First-principles data

compound; space group; case; measured; functional; remark; top zone-centre optical mode [cm^-1]
Ca3CdO4; Pmmm; -0.5% biaxial strain in the (001) plane; -; GGA-PBEsol; without LO-TO splitting; 455
AuSiAs; #160; -; -; GGA-PBEsol; without LO-TO splitting; 484
LaTiTaO6; #163; -; -; GGA-PBEsol; without LO-TO splitting; 742
Hf2ZrS2Se4; #12; -; -; r²SCAN+D3(BJ); without LO-TO splitting; 310
Mg3PI3; #6; -; -; GGA-PBEsol; without LO-TO splitting; 412
CdS; #136; -; CdS (F-43m): highest zone-centre phonon 246 cm⁻¹ (film, 4.1 nm, 100 K, in situ resonant Raman); GGA-PBEsol; without LO-TO splitting; 312
D022 NbAl3; -; -; -; HSE; without LO-TO splitting; 364
Ti2PdN; #160; -; -; GGA-PBEsol; without LO-TO splitting; 617
F; R-3m; at 2 GPa; -; HSE06+D3; without LO-TO splitting; 1106
ZnIn2SnO6; #146; +2.4% uniaxial strain along [0001]; -; r²SCAN; without LO-TO splitting; 628
IF; Cmcm; -; -; r²SCAN+D3(BJ); without LO-TO splitting; 464
Zr2N2Se; #194; -0.5% biaxial strain in the (0001) plane; -; PET-OMAD-S+D3(BJ) (machine-learned potential); without LO-TO splitting; 620
Mg5S4Te; R3m; -; -; MACE-MPA-0 (machine-learned potential); without LO-TO splitting; 377
LaSc2O4I; #123; -; -; MACE-MPA-0 (machine-learned potential); without LO-TO splitting; 515
Ba2GeO4; I4/mmm; -; -; GGA-PBEsol; without LO-TO splitting; 520
Zr2Co2Ag; #71; -; -; GGA-PBEsol; without LO-TO splitting; 280
ordered ZnS0.75Se0.25; #115; at 4 GPa; -; HSE; without LO-TO splitting; 348
Ag3PO4; I-42m; -; -; HSE; without LO-TO splitting; 984
Zn6S2TeSe3; #1; +1.5% uniaxial strain along [001]; -; GGA-PBEsol; without LO-TO splitting; 308
Sn2Ge3S2Se3; #160; at 0.5 GPa; -; PET-MAD-S 1.6 (machine-learned potential); without LO-TO splitting; 269
ScAgSn2; #123; -; -; PET-OMAD-S (machine-learned potential); without LO-TO splitting; 225
Na2PdF3Br; #38; -; -; SevenNet-0 (machine-learned potential); without LO-TO splitting; 470
BaZnAlSi2; I-4m2; -; -; GGA-PBEsol; without LO-TO splitting; 328
AgZn2InSe4; #121; -; -; r²SCAN; without LO-TO splitting; 221